First-principles data

[PBE+D3(BJ)] Bi2TeSe [P3m1, no. 156], (0001)-plane biaxial strain: +1%: εzz (z normal to the (0001) plane) = -1.194 %
[PBE+D3] SiC [P3m1, no. 156], 1.5 GPa: effective mass of electrons = 0.36 m0; vs experimental value: SiC (alpha, wurtzite, P63mc) at ambient pressure: electron mass = 0.6 m_e (300 K)
[GGA-PBE] In2Ag3Sn2 [C2/m, no. 12]: cell volume per atom = 22.7 Å³ per atom
[r²SCAN] K2GaBO4 [F-43m], at 2.5 GPa: cell volume per atom = 13.2 Å³ per atom
[GGA-PBE] GeTiO4 [F-43m], -4.5% biaxial strain in the (001) plane, other dimensions held: lowest optical phonon frequency at Γ (imaginary shown as negative) = -190.0 1/cm, average ε∞ = 2.581, long-wavelength index of refraction (isotropic average) = 1.607, signed birefringence (nε − nω) = 0.029
[GGA-PBEsol] Co4NiRuCu2 [P2/m]: mean Ru-site bond distance (CN = 12) = 2.522 Å
[SevenNet-0 (machine-learned potential)] PdNiGe2 [P21/c, no. 14]: E_form = -0.35 eV/atom
[vdW-DF-cx] Mg3Zn4S3Se4 [Imm2, no. 44]: cell volume per atom = 23.4 Å³ per atom
[rev-vdW-DF2] GeSn2C3 [P3m1]: volumetric mass density = 6.272 g cm⁻³, mean nearest-neighbour (NN) spacing = 1.985 Å, length of lattice vector a = 3.052 Å, c = 11.36 Å, mean distance between the Sn site and its first-shell neighbors = 2.174 Å
[r²SCAN] Cu2Ag5In3 [Pm, no. 6], (001)-plane biaxial strain: +3%: DOS within ~0.2 eV of EF = 0.318 states/eV per atom
[GGA-PBEsol] rammelsbergite (NiAs2) [Pnnm, no. 58], uniaxially strained by +1.2% along [010]: DOS within ~0.2 eV of EF = 0.411 states/eV per atom, strain energy = 1.626 meV atom⁻¹, uniaxial normal stress (compression negative) = 2.682 GPa
[LDA] LiF [Fm-3m], at 6 GPa: computed E_gap = 9.70 eV; vs experimental value: LiF (NaCl structure, Fm-3m) at ambient pressure: band gap = 13.6 eV
[MACE-MPA-0 (machine-learned potential)] Cd5MgS3Se3 [P3m1, no. 156]: E_form = -0.74 eV/atom
[HSE] WSSe, sheet, +0.75% uniaxial strain along a shortest lattice vector: computed direct band gap = 2.287 eV
[HSE] Cd4SSeTe2 [Pm], -0.5% uniaxial strain along [010]: computed direct band gap = 0.681 eV
[GGA-PBE] LuCo4Ni [P-6m2, no. 187]: E_form = -0.16 eV/atom
[GGA-PBE] LaErPAs [R3m, no. 160], uniaxially strained by +0.5% along [0001]: cell volume per atom = 26.2 Å³ per atom
[HSE] Hf3S4Se2 [P-3m1], +2% biaxial strain in the (0001) plane, other dimensions held: computed E_gap = 1.13 eV
[GGA-PBEsol] monoclinic RbTaO3, uniaxially strained by +3.6% along [010], zero transverse strain: computed E_gap = 3.39 eV
[r²SCAN] NaLiAl2Se4 [C2221]: cell volume per atom = 25.6 Å³ per atom
[r²SCAN] Ti2SnO6 [C222, no. 21] (remark: doubtful): hole eff. mass (directional harmonic avg.) = 2.748 m0
[PBE+D3(BJ)] InS [C2/m] (remark: without LO-TO splitting): highest phonon wavenumber at q = 0 (without LO–TO splitting) = 293 1/cm; vs experimental value: InS (Pnnm): highest zone-centre phonon = 317.6 cm⁻¹ (single crystal, 300 K, Raman scattering)
[GGA-PBEsol] TaVN2 [P-6, no. 174], 3 GPa: DOS within ~0.4 eV of EF = 0.239 states/eV per atom
[r²SCAN] PbO, nanosheet, uniaxial ΔL/L0 = +1.2% along the in-plane direction orthogonal to a shortest lattice vector: length of lattice vector a = 4.707 Å, b = 5.722 Å, mean nearest-neighbour (NN) spacing = 2.224 Å, geometric thickness (center to center of the outermost atoms) = 2.712 Å, shortest Pb–X distance (X in the first shell) = 2.224 Å, longest center-to-vertex distance in the Pb coordination polyhedron = 2.469 Å
[GGA-PBEsol] HfMn6Sn6 [P6/mmm, no. 191], uniaxially strained by -1.5% along [0001]: cell volume per atom = 16.4 Å³ per atom
[GGA-PBE] Cd6S3SeTe2 [P3m1, no. 156], (0001)-plane biaxial strain: +4.5%: length of lattice vector a = 4.584 Å, c = 20.73 Å, volumetric mass density = 4.862 g cm⁻³, mean nearest-neighbour (NN) spacing = 2.661 Å, shortest Cd–X distance (X in the first shell) = 2.567 Å, longest center-to-vertex distance in the Cd coordination polyhedron = 2.881 Å
[GGA-PBE] CoNi5Al6 [P2/m, no. 10], (001)-plane biaxial strain: -2.4%: magnetization M = 0.01 μB per atom
[GGA-PBEsol] Cd3SSe2 [I-4m2, no. 119] (remark: without LO-TO splitting): highest phonon wavenumber at q = 0 (without LO–TO splitting) = 258 1/cm
[GGA-PBE] Ir8GeSi7 [R3, no. 146]: volumetric mass density = 13.65 g cm⁻³, mean nearest-neighbour (NN) spacing = 2.483 Å, length of lattice vector a = 6.762 Å, c = 16.65 Å, mean Ir-site bond distance (CN = 13) = 2.760 Å
[PET-OMat-S (machine-learned potential)] Pb2FeCoO6 [Fm-3m, no. 225]: cell volume per atom = 11.7 Å³ per atom
[SevenNet-l3i5 (machine-learned potential)] SrAl2TiO6 [I-42m, no. 121] (remark: without LO-TO splitting): highest phonon wavenumber at q = 0 (without LO–TO splitting) = 802 1/cm
[MACE-MPA-0 (machine-learned potential)] NbMo2CrN4 [P-6m2, no. 187]: lowest optical phonon frequency at Γ (imaginary shown as negative) = 96.11 1/cm